Simulation summary

When unstrained TiO2 (Pbca) is measured, the volume is 10.72 Å³/atom (diffraction). We ran PBEsol on brookite titanium dioxide in Pbca, #61 (biaxially strained by +1% in the (001) plane) and found that its volume is 10.8 A^3/atom.
As measured, IrSi (Pnma) has a volume of 13.99 Å³/atom (diffraction). We ran LDA on orthorhombic iridium monosilicide and found that its volume is 13.8 A^3/atom.
We ran PBE on inverse perovskite Ti$_{3}$InN (+2.25% axial strain in the [110] direction) and found that its volume is 14.9 A^3/atom.
We ran PBEsol on CoNi$_{2}$Si$_{6}$ in Immm, #71 and found that its volume is 12.7 A^3/atom.
When RhCoAl$_{2}$ in P4/mmm, #123 is calculated with r2SCAN, the volume is 12.3 A^3/atom.
When CoNiSe$_{2}$ in P$\bar{3}$m1, #164 (biaxially strained by -1% in the (0001) plane) is calculated with PBE, the volume is 15.1 A^3/atom.
We ran r2SCAN on Ni$_{6}$MoSi$_{6}$ in P6/mmm, #191 and found that its volume is 11.6 A^3/atom.
When YSc2InN4 in P2/m is calculated with LAK, the volume is 12.9 A^3/atom.
Experiment gives BeCo (Pm-3m) a volume of 8.85 Å³/atom (diffraction). When BeCo in Pm$\bar{3}$m, #221 is calculated with PBE, the volume is 8.7 A^3/atom.
When TiCrAlC in P$\bar{3}$m1, #164 (biaxially strained by -1% in the (0001) plane) is calculated with PBE, the volume is 12.3 A^3/atom.
When MgScGaC$_{2}$ in P$\bar{4}$m2, #115 is calculated with r2SCAN, the volume is 14.6 A^3/atom.
Measurements on unstrained AgZn (Pm-3m) find a volume of 15.72 Å³/atom (diffraction). When B2 AgZn (biaxially strained by -1.5% in the (001) plane) is calculated with PET-OMat-S (machine-learned potential), the volume is 16.1 A^3/atom.
When unstrained NbSe2Br2 (C2/m) is measured, the volume is 25.58 Å³/atom (293 K, diffraction). When NbSe$_{2}$Br$_{2}$ in C2/m, #12 (biaxially strained by +1.2% in the (001) plane) is calculated with PBE+D3(BJ), the volume is 25.6 A^3/atom.
In experiments on unstrained CaMg2As2 (P-3m1), the volume is 23.26 Å³/atom (diffraction). When CaMg$_{2}$As$_{2}$ in P$\bar{3}$m1, #164 (biaxially strained by +1.6% in the (0001) plane) is calculated with PBE, the volume is 24.3 A^3/atom.
We ran r2SCAN on NbVO$_{5}$ in Pmn2$_{1}$, #31 and found that its volume is 13.1 A^3/atom.
When ZrNbSiGe in Pmm2, #25 (at a pressure of 3 GPa) is calculated with LDA, the volume is 16.5 A^3/atom.
We ran PBEsol on HgAlO$_{2}$ in R$\bar{3}$m, #166 (at a pressure of 2 GPa) and found that its volume is 11.4 A^3/atom.
We ran PBE on Cd$_{2}$SeTe in P$\bar{4}$m2, #115 and found that its volume is 32.9 A^3/atom.
As measured, VN (Fm-3m) has a volume of 8.79 Å³/atom (diffraction). We ran GFN1-xTB (tight binding) on WC-type vanadium nitride and found that its volume is 7.8 A^3/atom.
We ran LDA on FeB-type titanium monosilicide and found that its volume is 14.1 A^3/atom.
In experiments on K2GeF6 (P-3m1), the volume is 14.13 Å³/atom (diffraction). We ran r2SCAN on trigonal potassium hexafluorogermanate and found that its volume is 14.0 A^3/atom.
We ran PBE on Ti$_{2}$Nb$_{2}$Co$_{5}$Ni in P4/mmm, #123 (+0.75% axial strain in the [110] direction) and found that its volume is 13.3 A^3/atom.
When KNaAl$_{2}$Te$_{4}$ in I422, #97 is calculated with PET-OMAD-S (machine-learned potential), the volume is 29.6 A^3/atom.
When Ga$_{2}$SbAs in R3m, #160 is calculated with PET-OMat-S (machine-learned potential), the volume is 26.9 A^3/atom.
We ran SevenNet-l3i5 (machine-learned potential) on SnGe$_{3}$Si$_{8}$ in P3m1, #156 and found that its volume is 22.3 A^3/atom.
When Cu2Ga3Al3 in P-4m2 (at 5 GPa) is calculated with PBEsol, the volume is 14.3 A^3/atom.
When Pb$_{5}$Zn$_{3}$S$_{7}$Se in P3m1, #156 is calculated with PBE, the volume is 29.2 A^3/atom.
When CoNi$_{2}$Pt in P2/m, #10 is calculated with EAM (force field), the volume is 11.6 A^3/atom.
We ran PET-OMat-S (machine-learned potential) on Al2AsSb in P3m1 (-3% biaxial strain in the (0001) plane) and found that its volume is 25.6 A^3/atom.
As measured, ScAs (Fm-3m) has a volume of 20.39 Å³/atom (diffraction). When rock salt scandium arsenide is calculated with PBEsol, the volume is 19.9 A^3/atom.
As measured, unstrained Sb2Se3 (Pnma) has a volume of 27.09 Å³/atom (diffraction). We ran PBE+D3(BJ) on antimony selenide in Pnma, #62 (biaxially strained by -1% in the (100) plane) and found that its volume is 26.1 A^3/atom.
Experiment gives Li2AgSn (F-43m) a volume of 17.58 Å³/atom (diffraction). We ran r2SCAN on Li$_{2}$AgSn in F$\bar{4}$3m, #216 and found that its volume is 17.5 A^3/atom.